Simulation summary

Within r2SCAN+rVV10, Ca3CdO4 (Pmmn) is found to have a total magnetic moment per atom of 0.0 μB/atom.
Experimentally, Ge4Sb2Te7 (R-3m) has a density of 6.408 g/cm³ (trigonal, calculated from lattice parameters). trigonal Ge4Sb2Te7 was studied in r2SCAN+D4, where its mass per unit volume equals 6.31 g/cm³ and its energy above the convex hull of competing phases equals 36 meV per atom.
In the lab, SrTiN2 (P4/nmm) shows a band gap of 1.63 eV (polycrystal, optical absorption edge). Within HSE06+D3, SrTiN2 (P4/nmm) is found to have a calculated minimum direct band gap of 1.94 eV, a mass per unit volume of 4.90 g/cm³ and an energy above the convex hull of competing phases of -139 meV per atom.
FeCoSi2 (P2_1) was studied in PBEsol, at 300 K with vibrations, where its vibrationally corrected PBEsol equilibrium volume at room temperature equals 10.78 Å³ per atom.
Ba4Hf3TiO12 (Amm2) was studied in HSE, where its E_f equals -3.4 eV atom⁻¹.
BiSc3Te2 (Immm) was studied in r2SCAN+D4, where its middle principal plasma frequency normalised by the highest equals 0.96 and its solar absorptance of a flat surface equals 58 %.
A (102)-oriented surface of CaHgCd2Se4 (I-42m) was studied in r2SCAN+rVV10, where its surface energy equals 0.4 J/m^2.
BiSe2 (C2/m) was studied in AMSET (on HSE06's bands), where its μn (photodiode) equals 163.7 cm2/V·s and its μp in the photodiode equals 99.8 cm2/V·s.
NiTe2O5 (Pnma) was studied in r2SCAN+U, where its shear modulus G equals 27 GPa and its elastic modulus (E) equals 70 GPa.
As measured, LuCoO3 (Pnma) has a volume of 10.01 Å³/atom (diffraction). Within r²SCAN, LuCoO3 perovskite (Pnma) is found to have a V/N of 10 Å³ per atom.
Within Eliashberg theory (on r2SCAN's linear response, with PBEsol's spin-orbit correction), IrSi2 (Fm-3m) is found to have a r2SCAN superconducting coherence length in the clean limit, including any spin-orbit correction of 223 nm, a λ × mean-squared phonon energy from r2SCAN (SOC correction included, if any) of 375 meV² and a logarithmic average phonon frequency ω_log in r2SCAN, including any spin-orbit correction of 13.6 meV.
Zr6MnBi2 (P-62m) was studied in r²SCAN, where its bulk modulus B equals 99 GPa.